Computed values

Stillinger-Weber (force field) gives Zn3HgTe4 in Amm2 (Ima2 order) a volume of 29.6 Å³ per atom.

LDA predicts that ordered Ge₀.₉Si₀.₁ in R3m, No. 160 (+2% axial strain in the [11-20] direction) has a lattice constant a of 3.963 Å, a lattice constant c of 48.26 Å, a density of 5.112 g/cm³, a mean distance to the nearest neighbour of 2.417 Å, a shortest distance from Si to its first shell of neighbours of 2.382 Å and a longest distance from Si to its first shell of neighbours of 2.427 Å.

PBE gives wurtzite SiC (wurtzite-type initial configuration) an elastic constant C33 of 531.9 GPa, an elastic constant C44 of 149.9 GPa and an energy relative to the P63mc structure of 3.79 meV/atom.

PET-OMat-S (machine-learned potential) gives Nb₃MoO₈ in Cmmm, No. 65 (remark: without LO-TO splitting) a highest zone-center phonon of 644 cm⁻¹.

PBE gives SrSi₂ in I4/mmm, No. 139 a volume of 28.6 Å³ per atom. Experimentally, SrSi2 (P4132) has a volume of 23.26 Å³/atom (diffraction).

MACE-MPA-0 (machine-learned potential) gives NiSi₂ in I4/mcm, No. 140 (+2.4% biaxial strain in (001), no Poisson relaxation) an energy relative to the unstrained cell of 18.56 meV/atom and a mean in-plane stress, positive in tension of 9.321 GPa.

optB88-vdW predicts that a sheet of GeSb2SeTe3 has a lowest optical phonon at the zone centre (negative if imaginary) of 25.95 cm⁻¹.

GFN1-xTB (tight binding) predicts that Ga3AlPAs3 in Amm2 (+0.8% uniaxial strain along [010]) has a volume of 23.1 Å³ per atom.

r2SCAN gives H-phase Ti₂AlC a volume of 13.9 Å³ per atom.

PBEsol gives CaB₂SnO₆ in R-3, No. 148 a lowest optical phonon at the zone centre (negative if imaginary) of 164.0 cm⁻¹, a mean electronic relative permittivity of 3.327, a long-wavelength refractive index (mean over directions) of 1.824 and a birefringence (extraordinary less ordinary index) of -0.145. When it is measured, the refractive index is 1.66 (nordenskiöldine, dolomite type, at 589 nm, along c, natural mineral) and the size of the birefringence is 0.118 (nordenskioldine).

WC predicts that MgPd₂Sn₂ in P4/nmm, No. 129 (remark: doubtful) has a density of states within about 0.2 eV of the Fermi level of 0.410 states/eV per atom.

PBEsol predicts that ordered Ga₀.₇₅Al₀.₂₅As in R3m, No. 160 has a density of 4.884 g/cm³, a mean distance to the nearest neighbour of 2.453 Å, a lattice constant a of 4.009 Å, a lattice constant c of 39.27 Å and a mean distance from the As site to its 4 nearest neighbours of 2.455 Å.

PBEsol gives CoAg in P3m1, No. 156 (FM) a density of states within about 0.2 eV of the Fermi level of 0.589 states/eV per atom, a mean Fermi velocity of 4.689 10⁵ m/s, a spin polarisation near the Fermi level of -48.43 % and a largest spin moment on one atom of 1.689 μB.

PBEsol predicts that breithauptite (NiSb) in P63/mmc (-1% uniaxial strain along [0001]) (remark: without LO-TO splitting) has a highest zone-center phonon of 273 cm⁻¹.

PBEsol predicts that W₈SiCN₆ in Fmm2, No. 42 has a calculated band gap of 0.00 eV.

PBE predicts that ordered Hf₀.₂₅Zr₀.₇₅O₂ in P-4m2, No. 115 (+1.6% axial strain in the [110] direction) has a volume of 11.6 Å³ per atom.